formula; space group; case; experiment; theory; average volume per atom [Å3/atom]
Sn4SbAs3; Pm-3m; -; -; PBEsol; 24.7
beta′-AgMg; -; at 15 GPa; AgMg (Pm-3m) at ambient pressure: volume 18.16 Å³/atom (diffraction); PBEsol; 15.3
Zn₂MgO₃; I4/mmm; uniaxial strain ε = -0.75% along [001]; -; LDA; 9.3
LiKS; P4/nmm; -; -; PBEsol; 21.0
Pb₃Al; Pm3̄m; -; -; PBE; 29.1
fluorite-type Al₂Au; -; under biaxial strain of +2% in the (001) plane; unstrained Al2Au (Fm-3m): volume 18.00 Å³/atom (diffraction); EAM (force field); 19.7
Ga₂Li₃; R3̄m; -; volume 15.30 Å³/atom (diffraction); MACE-MPA-0 (machine-learned potential); 15.1
C15 Pd₂Sr; -; -; volume 19.97 Å³/atom (diffraction); PBEsol; 19.6
rock-salt NaBr; Fm-3m; -; volume 26.65 Å³/atom (305 K, diffraction); PBE+D3(BJ); 25.9
zinc-blende InSb; F-43m; -; volume 34.12 Å³/atom (diffraction); PBE; 36.2
D022 Al₃V; I4/mmm; -; -; PW91; 14.8
body-centered cubic Ta; -; at 16 GPa; Ta (Im-3m) at ambient pressure: volume 18.01 Å³/atom (diffraction); PET-OMAD-S (machine-learned potential); 16.3
cadmoselite (CdSe); -; -; volume 28.05 Å³/atom (diffraction); r2SCAN; 28.9
CaB₆; Pm3̄m; -; volume 10.21 Å³/atom (diffraction); PBEsol; 10.1
Ruddlesden-Popper SnBa₂O₄; I4/mmm; uniaxial strain ε = +1.6% along [001]; unstrained SnBa2O4 (I4/mmm): volume 16.17 Å³/atom (diffraction); PBEsol; 16.3
γ-CuTi-type AgZr; -; -; volume 19.85 Å³/atom (diffraction); PBEsol; 19.4